Calculated properties

vdW-DF2 run on rock-salt SnS (Fm-3m) finished: shear modulus (Hill average) = 29.33 GPa, Young's modulus (Hill average) = 72.96 GPa, energy relative to the Pnma structure = 16.59 meV/atom; vs measured: SnS (Pnma): shear modulus 23.11 GPa (polycrystal, 97% dense, ultrasonic speeds), Young's modulus 39.6 GPa (ultrasonic pulse echo)
PBE run on BCl3 (P63/m) finished: calculated band gap = 1.29 eV